{"formula": "Cu3Ir2Pt", "sg": "No. 187", "case": "ε_biax = +2.25% in the (0001) plane, all other strains zero", "xc": "r2SCAN-L", "density of states within about 0.2 eV of the Fermi energy [states/eV per atom]": 1.226, "strain energy [meV atom⁻¹]": 21.11, "mean biaxial stress (tension positive) [GPa]": 10.71}
{"formula": "Ru2TaW3", "sg": "No. 65", "xc": "PET-OMat-S (machine-learned potential)", "mean atomic volume [Å^3/atom]": 16}
{"formula": "Ba2O2Te", "sg": "No. 12", "xc": "rev-vdW-DF2", "mean atomic volume [Å^3/atom]": 26}
{"formula": "Sn4SrY", "sg": "No. 119", "xc": "OFR2", "mean atomic volume [Å^3/atom]": 30}
{"formula": "In2Ir", "sg": "No. 12", "case": "+4.5% biaxial strain parallel to (001)", "xc": "HSE06", "theoretical energy band gap [eV]": 0.0}
{"formula": "lithium hexachlorohafnate", "sg": "No. 162", "case": "in the Li2HfBr6 lattice", "xc": "LDA", "remark": "without LO-TO splitting", "ω_max(Γ) [cm⁻¹]": 327}
{"formula": "Al2BaPt2", "sg": "No. 139", "xc": "PBEsol", "density of states within about 0.2 eV of the Fermi energy [states/eV per atom]": 0.484, "direction-averaged Drude plasma frequency [eV]": 5.187, "in-plane Drude plasma frequency [eV]": 5.725, "Drude plasma energy ħω_p along the c axis [eV]": 3.895, "orientation-averaged ρλ product [10⁻¹⁶ Ω m²]": 12.57, "ρ0λ within the basal plane [10⁻¹⁶ Ω m²]": 10.40}
{"formula": "CuInPd4", "sg": "No. 156", "xc": "PBEsol+DMFT", "theoretical energy band gap [eV]": 0.0}
{"formula": "SrGaH5", "sg": "P21", "case": "on the lattice of BaGaH5", "xc": "r2SCAN", "theoretical energy band gap [eV]": 3.5}
{"formula": "mercuric silicofluoride", "sg": "No. 148", "xc": "r2SCAN", "enthalpy of formation [eV/atom]": -2.7}
{"formula": "Ta2Mo3", "sg": "I4/mmm", "case": "on the lattice of W2Mo3", "xc": "HSE06", "theoretical energy band gap [eV]": 0.0}
{"formula": "gallium monosulfide", "sg": "No. 166", "xc": "LDA", "theoretical energy band gap [eV]": 1.4, "experiment": "GaS (3-layer polytype, R-3m): band gap = 2.55 eV (film, room-temperature photoluminescence)"}